compound & space group & case & measured & functional & remark & result \\
\hline
orthorhombic Ba$_2$YCu$_3$O$_7$ & - & - & formation enthalpy -2660 kJ/mol (solution calorimetry) & rVV10 & - & formation energy per atom -2.03 eV per atom \\
CsVO$_3$ (cesium vanadium oxide) & Pbcm, #57 & - & volume 19.11 Å³/atom (diffraction) & HSEsol & - & atomic volume 18.9 Å3/atom \\
perovskite KCoF$_3$ & - & at the r2SCAN+U geometry & refractive index 1.475 (at 589 nm) & r²SCAN+U with independent particles and HSE06's gap, at long wavelengths & - & refractive index n 1.50; double refraction 0.00213 \\
rock-salt LaP & Fm-3m & on the r2SCAN structure & - & B3LYP & - & calculated minimum direct band gap 1.03 eV \\
zincblende MnS & - & - & MnS (rock salt, Fm-3m): highest zone-centre phonon 185 cm⁻¹ (infrared reflectance) & B3LYP & without LO-TO splitting & maximum zone-center phonon frequency (no LO-TO splitting) 265 cm^-1 \\
Ni3Ti-type HfPd$_3$ & - & - & formation enthalpy -354 kJ/mol & vdW-DF3-opt2 & - & formation energy per atom -0.90 eV per atom \\
strontianite (SrCO$_3$) & Pnma, #62 & - & volume 12.84 Å³/atom (diffraction) & MS2 & - & atomic volume 12.9 Å3/atom \\
rocksalt TiC & Fm-3m, #225 & - & shear modulus 178 GPa (ceramic, 96% dense, pulse-echo ultrasonic), Young's modulus 450 GPa (refractory fibre), Poisson's ratio 0.19 (face centered cubic), C11 500 GPa, C12 113 GPa & vdW-DF2 & - & isotropic shear modulus 163 GPa; Young's modulus of a randomly oriented polycrystal 393 GPa; orientation-averaged Poisson's ratio 0.207; elastic stiffness coefficient c$_{11}$ 440 GPa; elastic stiffness coefficient c$_{12}$ 114 GPa; elastic stiffness coefficient c$_{13}$ 114 GPa \\
K3Cr2P3S12 & P21/c & - & - & r²SCANh & - & calculated band-gap energy 2.98 eV \\
A15 Nb$_3$Al & Pm-3n, #223 & - & longitudinal speed of sound 5.76 km/s (polycrystal, 300 K), Debye temperature 283 K (A15) & MS2 & - & longitudinal sound speed c$_l$ 5.41 km s⁻¹; transverse sound velocity v$_t$ 2.13 km s⁻¹; characteristic Debye temperature Θ 262 K \\
Cs$_2$Hg$_3$I$_8$ (cesium mercury iodide) & Cm, #8 & - & - & r²SCAN & - & calculated minimum direct band gap 2.12 eV \\
tolbachite (CuCl$_2$) & - & - & - & HSEsol & in its own antiferromagnetic order & magnetic moment per atom 0.00 μ_B/atom \\
tenorite (CuO) & - & - & ordered moment 0.65 μB (for Cu) & vdW-DF-cx & - & spin magnetic moment μ$_S$ on the copper atom 0.00 Bohr magnetons \\
Mn$_2$ZnAs$_2$ (manganese zinc arsenide) & P-3m1, #164 & - & volume 19.13 Å³/atom (diffraction) & HSE06+D3 & D3 may have made this false & atomic volume 19.1 Å3/atom \\
perovskite BaZrS$_3$ & - & using the r2SCAN-rVV10 relaxed structure & band gap 1.85 eV (distorted perovskite, ceramic, optical measurement) & PBE0 & - & calculated band-gap energy 2.46 eV \\
γ-Ge3N4 & Fd-3m & - & a = 8.213 Å (γ, spinel) & r²SCAN-L & - & lattice parameter a 8.249 Å \\
C14 GdRu$_2$ & - & - & saturation moment per atom 2.1 μB (MgZn2 type, 0 K) & BEEF-vdW & - & magnetic moment per atom 2.25 μ_B/atom \\
B2 ScRu & - & - & volume 16.43 Å³/atom (diffraction) & AM05 & - & atomic volume 15.9 Å3/atom \\
Ti$_2$AlC MAX phase & P6$_3$/mmc, #194 & - & - & HSE & the same as without the splitting, since it is a metal in HSE06 & ω$_{max}$(Γ) with LO-TO splitting 670 cm^-1 \\
Ba$_2$GdInSe$_5$ (barium gadolinium indium selenide) & Cmc2$_1$, #36 & using the r2SCAN-rVV10 relaxed structure & band gap 2.24 eV (diffuse reflectance) & B3LYP & - & calculated minimum direct band gap 2.32 eV \\
spinel CdCr$_2$O$_4$ & - & - & - & PBE0 & - & calculated minimum direct band gap 4.93 eV \\
Ti2CS & P63/mmc & - & volume 12.49 Å³/atom (diffraction) & PBE+D3 & - & atomic volume 12.1 Å3/atom \\
beta-HfB$_2$O$_5$ & - & - & - & r²SCAN+rVV10 & - & atomic volume 8.4 Å3/atom \\
Ta4AlC3 & P63/mmc & - & - & BEEF-vdW & - & formation energy per atom -0.56 eV per atom \\